{"compound": "BaCaGa4P4", "space_group": "P-3m1", "method": "DFT (PBE)", "bulk modulus K [GPa]": 59}
{"compound": "VMgAsO6", "space_group": "Cm", "method": "PET-OMat-S (machine-learned potential)", "remark": "doubtful: the cell and its end members may not have kept one structure", "formation energy referenced to the C2/m phases of MgV2O6 and MgAs2O6 [meV per atom]": -12.54}
{"compound": "yttrium chloride", "space_group": "P6_3/m", "method": "DFT-LDA", "theoretical band gap Eg [eV]": 3.88}
{"compound": "Cd3SSe2", "space_group": "Cm", "system": "P_{S} center (site 1 of 2), sublattice concentration 1/6", "method": "BLYP", "remark": "doubtful: it includes the strain energy of another functional's geometry", "substitutional energy [eV]": 2.20}
{"compound": "GaBP2", "space_group": "R3m", "system": "neutral P vacancy (next to 3 B and 1 Ga), 28-atom cell", "method": "r2SCAN meta-GGA", "remark": "doubtful", "total magnetization of the cell [μ_B]": 1}
{"compound": "InGaP2", "space_group": "Pmn21", "system": "(100) surface, 10.0 Å film", "experimental value": "bulk Ga0.5In0.5P (alloy, F-43m): band gap 1.9 eV (298 K, direct, random alloy (disordered Ga/In))", "method": "DFT (PBEsol)", "theoretical minimum direct band gap [eV]": 1.006}
{"compound": "TiBrCl", "space_group": "P4/nmm", "method": "DFT (PBEsol)", "theoretical band gap Eg [eV]": 0.75}
{"compound": "CuCoSi2(100) slab", "space_group": "Pmn2_1", "system": "12.0 Å thick layer", "method": "PW91", "remark": "doubtful: it includes the strain energy of another functional's geometry", "surface energy σ [J m-2]": 1.78}
{"compound": "GeSi4C", "space_group": "Imm2", "system": "(010) surface, 3.7 Å film", "method": "DFT (PBEsol)", "surface energy σ [J m-2]": 1.06}
{"compound": "niobium diphosphide(100) slab", "space_group": "C2/m", "system": "15.4 Å thick layer", "method": "DFT (PBEsol)", "surface energy σ [J m-2]": 2.44}
{"compound": "VHfSi4(010) slab", "space_group": "Amm2", "system": "7.1 Å thick layer", "method": "DFT (PBE)", "electron affinity (EA) [eV]": 4.55}
{"compound": "CdI2-type MgI2", "space_group": "P-3m1", "system": "neutral Mg-on-I antisite, 27-atom cell, I-rich", "method": "PET-OMat-S+D3(BJ) (machine-learned potential)", "E_f [eV]": 7.83}
{"compound": "In2S2Se", "space_group": "C2", "method": "DFT (PBE)", "bulk modulus K [GPa]": 67}
{"compound": "ordered Si1.5Ge0.5C", "space_group": "P3m1", "system": "Bi_{Ge} center, sublattice concentration 1/4", "method": "DFT (PBE)", "near-Fermi-level density of states (DOS, window half-width ≈ 0.4 eV) [states/eV per atom]": 0.212}
{"compound": "Os8Cs4O23N", "space_group": "C2", "method": "DFT (PBEsol)", "near-Fermi-level density of states (DOS, window half-width ≈ 0.4 eV) [states/eV per atom]": 0.523}
{"compound": "SnVSe4", "space_group": "C2/m", "system": "2D sheet, 1L", "method": "PBE+D3(BJ)", "formation energy from the elements [eV per atom]": -0.33}
{"compound": "ordered Hf0.5Ti0.5Si2", "space_group": "F222", "system": "Nb_{Ti} center, sublattice concentration 1/6", "method": "PET-OMat-S (machine-learned potential)", "substitutional energy [eV]": -0.13}
{"compound": "WTi", "space_group": "Pm-3m", "system": "neutral V_{Ti} center, supercell size: 32 atoms", "method": "r2SCAN meta-GGA", "near-Fermi-level density of states (DOS, window half-width ≈ 0.4 eV) [states/eV per atom]": 0.982}
{"compound": "SiGe5N8", "space_group": "Pm", "method": "HSE03", "theoretical largest eigenvalue gap in the neighborhood of the Fermi level [eV]": 3.853, "theoretical HOMO-LUMO gap [eV]": 3.853}
{"compound": "Zn2SeS", "space_group": "P-4m2", "method": "Stillinger-Weber (force field)", "volume per atom [Å³ per atom]": 21.5}
{"compound": "wurtzite magnesium telluride", "system": "As_{Te} center, sublattice concentration 1/18", "method": "HSE03", "remark": "doubtful", "total magnetization of the cell [μ_B]": 1}
{"compound": "TaPtSe4", "space_group": "P-3m1", "method": "DFT-LDA", "near-Fermi-level density of states (DOS, window half-width ≈ 0.4 eV) [states/eV per atom]": 0.349}
{"compound": "ferrite (iron)", "experimental value": "volume 11.64 Å³/atom (10 K, diffraction)", "method": "BLYP", "volume per atom [Å³ per atom]": 12.2}
{"compound": "CuAl(110) slab", "space_group": "P4/mmm", "system": "11.8 Å thick layer", "method": "DFT (PBEsol)", "mean nearest-neighbour distance [Å]": 2.556, "film thickness (nucleus to nucleus) [Å]": 10.10, "shortest interatomic distance [Å]": 2.500}